Formula & Space group & Case & Functional & Remark & Top optical phonon [cm-1] & observed \\
\hline
GaFe$_{5}$ & C2/m & ε = +2.4% along [010], all other strain components zero & PET-OMat-S (machine-learned potential) & without LO-TO splitting & 304 & - \\
Rb$_{2}$SeBr$_{4}$ & I4/mmm & -1% equibiaxial strain in (110) & r2SCAN & without LO-TO splitting & 167 & - \\
Pd$_{3}$Ge & Pm-3m & same cell size and shape as Pd$_{3}$Sn & PET-MAD-S 1.6 (machine-learned potential) & without LO-TO splitting & 180 & - \\
NbLu$_{2}$LiO$_{6}$ & R3 & - & HSE03+SOC & without LO-TO splitting & 743 & - \\
Zn2PdNi & P4/mmm & - & r2SCAN & without LO-TO splitting & 245 & - \\
BiMn$_{2}$S & R-3m & - & r2SCAN & without LO-TO splitting & 215 & - \\
RbKBaSrI6 & R3 & - & r2SCAN & without LO-TO splitting & 117 & - \\
Sn$_{4}$SiGe$_{3}$ & R3m & - & r2SCAN & without LO-TO splitting & 327 & - \\
ZnCd$_{4}$S$_{4}$Se & R3m & - & PET-OMat-S (machine-learned potential) & without LO-TO splitting & 301 & - \\
Ba$_{3}$As$_{2}$P$_{4}$N$_{8}$O$_{6}$ & P-1 & ε = +2.4% along [001], all other strain components zero & PBEsol & without LO-TO splitting & 1150 & - \\
AlSb (aluminum antimonide) & - & -2.4% equibiaxial strain in (001) & PET-MAD-S 1.6 (machine-learned potential) & without LO-TO splitting & 315 & unstrained AlSb (F-43m): highest zone-centre phonon = 319 cm⁻¹ (infrared reststrahlen reflectivity) \\
Ru$_{2}$Si & P-62m & same cell size and shape as Co$_{2}$Si & r2SCAN & without LO-TO splitting & 653 & - \\
In$_{2}$Al$_{5}$As$_{4}$Bi$_{3}$ & R3m & -0.8% [1-100] uniaxial strain & MACE-MPA-0 (machine-learned potential) & without LO-TO splitting & 342 & - \\
Al$_{2}$SrBa$_{2}$As$_{4}$ & C2/m & - & r2SCAN & without LO-TO splitting & 374 & - \\
CsGeSbI$_{6}$ & P312 & - & SevenNet-0 (machine-learned potential) & without LO-TO splitting & 135 & - \\
half-Heusler NiZrGe & F-43m & under biaxial strain of +3% in the (001) plane, other dimensions fixed & PET-OMat-S (machine-learned potential) & without LO-TO splitting & 225 & - \\